Simulation summary

crystal, symmetry, system, functional, remark, result, lab value
rhombohedral Cs4CdNi3F12, R-3m, -, WC, -, maximum spin magnetic moment on a single atom 1.645 Bohr magnetons, -
La3Co5GeO14, P1, -, PBE+U, -, maximum spin magnetic moment on a single atom 3.000 Bohr magnetons, -
h-YFeO3, P6_3/mmc, alternating spin-up and spin-down (0001) planes, TPSS, -, maximum spin magnetic moment on a single atom 3.812 Bohr magnetons, -
warwickite-type Fe2BO4, Pnma, -, PBE+U, -, maximum spin magnetic moment on a single atom 4.300 Bohr magnetons, -
orthorhombic Sr2Mn2O5, Pbam, (010)-plane biaxial strain: -0.75%, PBEsol, not the ground state, maximum spin magnetic moment on a single atom 3.433 Bohr magnetons; energy relative to the unstrained structure 1.097 meV per atom; mean biaxial stress (tension positive) -1.787 GPa, "unstrained Sr2Mn2O5 (Pbam): ordered moment = 3.44 μB (for Mn, 20 K, neutron powder diffraction)"
trigonal HgMn5Se2Te4, P3m1, -, PBEsol, -, maximum spin magnetic moment on a single atom 4.346 Bohr magnetons, -
monoclinic MnSb2S4, C2/m, "biaxially strained by +1.5% in the (001) plane, cell otherwise fixed", rev-vdW-DF2, -, maximum spin magnetic moment on a single atom 4.216 Bohr magnetons; energy relative to the unstrained structure 3.065 meV per atom; mean biaxial stress (tension positive) 1.495 GPa, -
monoclinic Ag2CoSnO4, C2/m, alternating spin-up and spin-down (010) planes, LDA, -, maximum spin magnetic moment on a single atom 2.582 Bohr magnetons, -
trigonal CoCl2, P-3m1, -, rev-vdW-DF2, -, maximum spin magnetic moment on a single atom 2.479 Bohr magnetons, "CoCl2 (rhombohedral, R-3m): ordered moment = 3.1 μB (for Co, neutron diffraction)"
monoclinic AuFeV2O7, C2, -, PBE, -, maximum spin magnetic moment on a single atom 3.921 Bohr magnetons, -
hexagonal BaCr2Zn9, P6/mmm, -, PBE, -, maximum spin magnetic moment on a single atom 3.290 Bohr magnetons, -
monoclinic BaScCoF7, C2/c, -, r2SCAN, -, maximum spin magnetic moment on a single atom 2.750 Bohr magnetons, -
layered Li2MnO3, C2/m, (001)-plane biaxial strain: -1.5%, vdW-DF, -, maximum spin magnetic moment on a single atom 2.584 Bohr magnetons, "unstrained Li2MnO3 (C2/m): ordered moment = 2.296 μB (single crystal, for Mn, 10 K, single-crystal neutron diffraction)"
VSe2, -, "sheet, +1% biaxial strain in its plane", PBEsol, -, maximum spin magnetic moment on a single atom 0.927 Bohr magnetons; energy relative to the unstrained structure 1.885 meV per atom; mean normal membrane stress (tension positive) 1.131 N/m, -
orthorhombic LaFe4Si2, Pnnm, -, PBE, -, maximum spin magnetic moment on a single atom 2.260 Bohr magnetons, -
VS2, -, 2D slab, PBE, -, maximum spin magnetic moment on a single atom 0.899 Bohr magnetons, -